When Y2AlAs3 (space group P-6m2) is calculated with PET-MAD-S 1.6 (machine-learned potential), the cell volume per atom is 23.1 Å^3/atom.
We ran MACE-MPA-0 (machine-learned potential) on NbSi5C6 (space group P3m1) and found that its cell volume per atom is 11.2 Å^3/atom.
We ran r2SCAN+D4 on delta-MgB2H8 (+0.5% biaxial strain in the (100) plane) and found that its cell volume per atom is 8.4 Å^3/atom.
When Pd8Pb3Si (space group P-6m2) is calculated with PET-MAD-S 1.6 (machine-learned potential), the cell volume per atom is 17.3 Å^3/atom.
We ran SevenNet-0 (machine-learned potential) on GePbCSn (space group P3m1) and found that its cell volume per atom is 22.5 Å^3/atom.
When Mo5B6 (space group Cmmm) is calculated with r2SCAN, the cell volume per atom is 9.8 Å^3/atom.
We ran PBE on AlCu2InO4 (space group P2/m) and found that its cell volume per atom is 12.2 Å^3/atom.
We ran GFN1-xTB (tight binding) on B3SbN2As2 (space group P3m1) and found that its cell volume per atom is 12.1 Å^3/atom.
We ran PBE on SiC (space group Amm2) (+3% biaxial strain in the (001) plane) and found that its cell volume per atom is 11.7 Å^3/atom. As measured, unstrained SiC (R3m) has a volume of 10.36 Å³/atom (diffraction).
We ran PET-MAD-S 1.6 (machine-learned potential) on Si2C3 (space group R3m) and found that its cell volume per atom is 9.6 Å^3/atom.
When AlGe2TaO6 (space group Fm-3m) (at 7.5 GPa) is calculated with LDA, the cell volume per atom is 10.6 Å^3/atom.
We ran PBEsol on Nb2TiWO8 (space group Cm) (at 6 GPa) and found that its cell volume per atom is 12.1 Å^3/atom.
We ran PBE+D3(BJ) on Cs4AsF (space group R-3m) and found that its cell volume per atom is 41.5 Å^3/atom.
When CoNiSi4 (space group R-3m) is calculated with PBEsol, the cell volume per atom is 12.6 Å^3/atom.
We ran LDA on BaTiO2S (space group Pm) (-1.6% uniaxial strain along [010]) and found that its cell volume per atom is 17.1 Å^3/atom.
We ran MACE-MPA-0 (machine-learned potential) on CoNi2Cu (space group P2/m) (-0.8% uniaxial strain along [010]) and found that its cell volume per atom is 11.1 Å^3/atom.